1. hexagonal MoNbS4 in P-6m2, hexagonal, Ta_Nb center, +3% (0001) epitaxial strain, dopant fraction 1/4: PBE+D3(BJ) length of lattice vector a 3.323 angstrom, cell length c 11.91 angstrom, average distance from the dopant site to its 6 nearest neighbors 2.467 angstrom, change in average atomic volume 0.170 %
2. CuGaSSe in Cc, Br substituting for S, under +0.75% of biaxial strain in the (001) plane ({001} on the underlying tetragonal axes), 1 in 8: DFT (PBE) length of lattice vector a 7.865 angstrom, unit-cell edge length b 7.868 angstrom, cell length c 6.810 angstrom, average distance from the dopant site to its 4 nearest neighbors 2.702 angstrom, change in average atomic volume 2.610 %
3. trigonal ZrSSe in P3m1, trigonal, Cl_Se center, 1 of 9 replaced: PBE+D3(BJ) length of lattice vector a 3.667 angstrom, cell length c 5.916 angstrom, average distance from the dopant site to its 3 nearest neighbors 2.696 angstrom, change in average atomic volume -0.524 %
4. W2Mo2Te5Se3 in Cm, Sb substituting for Te (site 5 of 5), 10% Sb: PBE+D3(BJ) length of lattice vector a 27.15 angstrom, unit-cell edge length b 3.409 angstrom, cell length c 5.910 angstrom, average distance from the dopant site to its 3 nearest neighbors 2.752 angstrom, change in average atomic volume -1.250 %
5. BaCaF2Cl2 in P4mm: DFT-LDA length of lattice vector a 4.038 angstrom, cell length c 6.887 angstrom
6. HfTiGa2As2 in C2, Zr substituting for Ti, 1 in 6: DFT (PBEsol) length of lattice vector a 5.130 angstrom, unit-cell edge length b 8.673 angstrom, cell length c 5.163 angstrom, average distance from the dopant site to its 10 nearest neighbors 2.869 angstrom, change in average atomic volume 1.051 %
7. Hf4CN3 in Pm-3m, B substituting for C, 1 in 4: DFT (r2SCAN) length of lattice vector a 4.552 angstrom, average distance from the dopant site to its 6 nearest neighbors 2.282 angstrom, change in average atomic volume 0.683 %
8. rock-salt SnTe, Al_Sn center, 1 of 16 replaced: DFT (PBEsol) length of lattice vector a 6.258 angstrom, average distance from the dopant site to its 6 nearest neighbors 3.050 angstrom, change in average atomic volume -0.938 %
9. hexagonal WHfN2 in P-6m2, hexagonal, Zr_Hf center, doped with 25% zirconium: DFT (PBE) length of lattice vector a 2.949 angstrom, cell length c 5.927 angstrom, average distance from the dopant site to its 6 nearest neighbors 2.368 angstrom, change in average atomic volume 0.362 %
10. TaTiN2 in P4/mmm: DFT-LDA length of lattice vector a 3.024 angstrom, cell length c 4.259 angstrom, calculated density 10.95 g cm⁻³, avg. NN distance r_NN 2.130 angstrom, average bond length from N to its 6 closest atoms 2.135 angstrom
11. cubic SnO2 in Pa-3, cubic, Cr_Sn center, 1 of 8 replaced: DFT (PBEsol) length of lattice vector a 5.069 angstrom, average distance from the dopant site to its 6 nearest neighbors 1.960 angstrom, change in average atomic volume -2.817 %
12. monoclinic ordered Ga0.6Al0.4N in Cm, monoclinic, O_N center (site 4 of 5), doped with 6.67% oxygen: DFT (PBEsol) length of lattice vector a 10.48 angstrom, unit-cell edge length b 3.153 angstrom, cell length c 7.739 angstrom, average distance from the dopant site to its 4 nearest neighbors 2.003 angstrom, change in average atomic volume 0.960 %
13. monoclinic GaP in C2/m, monoclinic, at a (11-20) biaxial strain of -1%: DFT (PBEsol) length of lattice vector a 6.567 angstrom, unit-cell edge length b 3.850 angstrom, cell length c 6.663 angstrom
14. rhombohedral ordered In0.8Al0.2As in R3m, rhombohedral, Cd_In center (site 2 of 4), doped with 8.33% cadmium: DFT (PBE) length of lattice vector a 4.307 angstrom, cell length c 52.72 angstrom, average distance from the dopant site to its 4 nearest neighbors 2.646 angstrom, change in average atomic volume -0.381 %
15. L12 FeNi3: DFT (PBEsol) length of lattice vector a 3.487 angstrom [experiment: a = 3.552 Å (Cu3Au (L1_2) type, ordered state)]
16. tetragonal B2TaNbO8 in I-4m2, tetragonal, Hf_Ta center, 1 of 4 replaced: DFT (PBE) length of lattice vector a 6.302 angstrom, cell length c 5.527 angstrom, average distance from the dopant site to its 8 nearest neighbors 2.141 angstrom, change in average atomic volume 0.845 %
17. monoclinic IrTi2ZrHf4Si8 in Pm, monoclinic, Na_Hf center (site 3 of 4), doped with 25% sodium: DFT (r2SCAN) length of lattice vector a 6.795 angstrom, unit-cell edge length b 3.752 angstrom, cell length c 10.18 angstrom, average distance from the dopant site to its 7 nearest neighbors 2.754 angstrom, change in average atomic volume 1.199 %
18. tetragonal Ti2CaSrO6 in I-42m, tetragonal: DFT (r2SCAN) length of lattice vector a 5.442 angstrom, cell length c 7.841 angstrom
19. tetragonal ordered KBr0.5I0.5 in P4/mmm, tetragonal, Te_I center, 1 of 8 replaced: DFT (PBE) length of lattice vector a 4.179 angstrom, cell length c 8.457 angstrom, average distance from the dopant site to its 8 nearest neighbors 3.687 angstrom, change in average atomic volume -0.270 %
20. B1 ScS: DFT (PBE) length of lattice vector a 5.222 angstrom [experiment: a = 5.172 Å (300 K, powder X-ray diffraction)]
21. Cu2ZnGeTe4 in I-42m: DFT (r2SCAN) length of lattice vector a 6.032 angstrom, cell length c 11.97 angstrom [experiment: a = 5.954 Å (reported as stannite, Cu/Zn disorder likely, X-ray diffraction)]
22. trigonal ordered AlSe0.25S0.75 in P3m1, trigonal, Cl_Se center, 1 of 4 replaced: PBE+D3(BJ) length of lattice vector a 3.564 angstrom, cell length c 15.92 angstrom, average distance from the dopant site to its 3 nearest neighbors 2.495 angstrom, change in average atomic volume -1.164 %
23. trigonal AgSb2AlTe5 in P3m1, trigonal: r2SCAN+rVV10 length of lattice vector a 4.194 angstrom, cell length c 17.05 angstrom
24. tetragonal Ni2LaB2C in I4/mmm, tetragonal: DFT (PBEsol) length of lattice vector a 3.750 angstrom, cell length c 9.708 angstrom [experiment: a = 3.801 Å (298 K)]
25. trigonal Nb2ZrHf3N6 in P3m1, trigonal: DFT (PBE) length of lattice vector a 3.191 angstrom, cell length c 15.58 angstrom
26. orthorhombic RuMnP2 in Pmn2_1, orthorhombic: DFT (PBEsol) length of lattice vector a 2.950 angstrom, unit-cell edge length b 5.447 angstrom, cell length c 6.011 angstrom, calculated density 7.496 g cm⁻³, avg. NN distance r_NN 2.291 angstrom, minimum interatomic distance 2.276 angstrom
27. monoclinic Cd4CaSrSb4 in C2/m, monoclinic: DFT (PBEsol) length of lattice vector a 17.24 angstrom, unit-cell edge length b 4.674 angstrom, cell length c 8.080 angstrom, calculated density 6.147 g cm⁻³, avg. NN distance r_NN 2.934 angstrom, lattice parameter β (conventional cell) 117.9 degrees
28. trigonal Si3Ge2Sn in P3m1, trigonal, As_Ge center (site 1 of 2), doped with 12.5% arsenic: DFT (PBEsol) length of lattice vector a 4.050 angstrom, cell length c 9.778 angstrom, average distance from the dopant site to its 4 nearest neighbors 2.497 angstrom, change in average atomic volume 0.104 %
29. rhombohedral ordered WS1.5Te0.5 in R3m, rhombohedral, Cl_S center (site 3 of 3), doped with 8.33% chlorine: PBE+D3(BJ) length of lattice vector a 3.228 angstrom, cell length c 37.87 angstrom, average distance from the dopant site to its 3 nearest neighbors 2.482 angstrom, change in average atomic volume 0.119 %
30. LiPF6 in R-3, Sn substituting for P, under +3% of biaxial strain in the (0001) plane (on the ordered crystal's own axes), 1 in 4: DFT (PBE) length of lattice vector a 5.219 angstrom, cell length c 13.28 angstrom, average distance from the dopant site to its 6 nearest neighbors 1.991 angstrom, change in average atomic volume 5.356 %
31. TaW3 in Fm-3m: DFT (PBEsol) length of lattice vector a 6.361 angstrom, calculated density 18.90 g cm⁻³, avg. NN distance r_NN 2.755 angstrom, minimum interatomic distance 2.755 angstrom
32. epsilon-InSe in P-6m2, Sn substituting for In (site 2 of 2), under +1.5% of biaxial strain in the (0001) plane, 1 in 16: PBE+D3(BJ) length of lattice vector a 4.085 angstrom, cell length c 16.37 angstrom, average distance from the dopant site to its 4 nearest neighbors 2.770 angstrom, change in average atomic volume 0.044 %